| compound | space group | system | experiment | method | remark | result |
|---|---|---|---|---|---|---|
| Ag2Pt5Cu | I4/mmm | - | - | DFT (r2SCAN) | doubtful: the k-mesh, or the interpolation on it, may be too coarse | average DOS within approximately ±0.2 eV of the Fermi level 0.633 states/eV per atom |
| α-germanium telluride | - | under 2 GPa pressure | - | BLYP | - | calculated E_g (direct) 0.701 eV |
| FrRbAg2Te2 | P-3m1 | - | - | r²SCANh | - | V/N 37 Å³ per atom |
| Cd3SnTe4 | I-42m | - | - | hybrid DFT (HSE06) | - | V/N 38 Å³ per atom |
| Sc2InYN4 | C2/m | - | - | DFT-PBEsol | without LO-TO splitting | highest-frequency Γ mode without LO–TO splitting 595 cm-1 |
| ZrRuSi2 | R-3m | - | - | PET-OMat-S (machine-learned potential) | - | V/N 16 Å³ per atom |
| ordered Hf0.75Zr0.25N | Pmm2 | - | - | HSE03+SOC | - | average DOS within approximately ±0.2 eV of the Fermi level 0.195 states/eV per atom |
| calcium titanate | Imma | fixed CaSnO3 cell | unstrained CaTiO3 (Pnma): band gap = 3.5 eV (approximate value) | r²SCAN50+SOC | - | calculated VBM–CBM gap 6.7 eV |
| Ti3PtN | Pm-3m | - | - | MACE-MPA-0 (machine-learned potential) | - | enthalpy of formation -1.2 eV atom⁻¹ |
| Sn3PbSi2 | Imm2 | biaxially strained by +3.6% in the (100) plane | - | DFT (r2SCAN) | without LO-TO splitting | highest-frequency Γ mode without LO–TO splitting 309 cm-1 |
| NbIr2Cu | P4/mmm | - | - | DFT-PBEsol | without LO-TO splitting | highest-frequency Γ mode without LO–TO splitting 209 cm-1 |
| molybdenum | - | biaxially strained by +1.6% in the (111) plane | unstrained Mo (Im-3m): volume = 15.59 Å³/atom (diffraction) | EAM (force field) | - | V/N 16 Å³ per atom |
| NbNiGe | P4/nmm | - | - | DFT (r2SCAN) | - | resistivity ρ at 300 K 33 μΩ cm |
| KAgGeCl6 | F-43m | - | - | hybrid DFT (HSE06) | - | enthalpy of formation -1.0 eV atom⁻¹ |
| Mo3TaSe6Te2 | P2/m | - | - | rVV10 | - | V/N 23 Å³ per atom |
| MgO2 | Pa-3 | -1.5% biaxial strain in the (001) plane | - | optB88-vdW | - | V/N 9 Å³ per atom |